Within r2SCAN, CsAuO (Cmcm) is found to have an atomic volume of 31 Å³/atom. Measurements on CsAuO (I4/mmm) find a volume of 26.54 Å³/atom (diffraction).
Within PBEsol, Al3As2Sb (P3m1) is found to have an atomic volume of 25 Å³/atom.
Within r2SCAN, YZrIn (I4mm) is found to have an atomic volume of 26 Å³/atom.
Within SevenNet-0 (machine-learned potential), CsZn2BO3Cl2 (R32) (-0.5% biaxial strain in the (0001) plane) is found to have an atomic volume of 24 Å³/atom.
Mg2SnPbPAs3 (P1) was studied in PBEsol, where its atomic volume equals 28 Å³/atom.
Within SevenNet-0 (machine-learned potential), KGeO2H (Cmcm) is found to have an atomic volume of 25 Å³/atom.
Within r2SCAN, CuMg3Zn2 (Amm2) is found to have an atomic volume of 18 Å³/atom.
Within LDA, CsRbTe (P4/nmm) is found to have an atomic volume of 49 Å³/atom.